Calculated properties

Q: What does optB88-vdW give for PbCdH4 (P4/mmm)?
A: The volume is 12.7 Å³/atom.

Task: estimate the GGA-PBEsol result for α-BeSO4 (-1% uniaxial strain along [110]) (remark: without LO-TO splitting).
Answer: highest zone-center phonon frequency 1094 cm-1

In experiments on SO2 (Aea2), the volume is 18.45 Å³/atom (143 K, diffraction).
Task: estimate the SevenNet-0 (machine-learned potential) result for SO2 (P41212).
Answer: volume 21.3 Å³/atom

Q: What does r²SCAN give for Zn4As2Se (P-6m2)?
A: The density of states within about 0.2 eV of the Fermi level is 0.047 states/eV per atom.

Task: estimate the rigid-ion Morse (force field) result for SnGeSi2O8 (P3).
Answer: volume 19.1 Å³/atom

In the lab, unstrained SiO2 (P3221) shows a volume of 12.57 Å³/atom (diffraction).
Task: estimate the GGA-PBE result for SiO2 (Pna21) (+3% uniaxial strain along [001]).
Answer: volume 16.0 Å³/atom

Task: estimate the MEAM (force field) result for β-PtAl (remark: without LO-TO splitting).
Answer: highest zone-center phonon frequency 353 cm-1

Q: What does GGA-PBEsol give for HfNb4C2N3 (R3m) (+0.8% biaxial strain in the (0001) plane)?
A: The volume is 11.0 Å³/atom.

Task: estimate the PBE0@PBE result for ZnSiO3 (Imm2) (started as Imm2).
Answer: computed band gap 5.27 eV

Task: estimate the GGA-PBEsol result for Li2Br3 (R-3c).
Answer: formation energy -1.21 eV/atom

Task: estimate the WC result for wurtzite AlSb.
Answer: lowest optical phonon at the zone centre (negative if imaginary) 45.20 cm⁻¹

Q: What does PET-OMAD-S+D3(BJ) (machine-learned potential) give for ordered Hg0.5Zn0.5Se (P-3m1)?
A: The lowest optical phonon at the zone centre (negative if imaginary) is 15.76 cm⁻¹.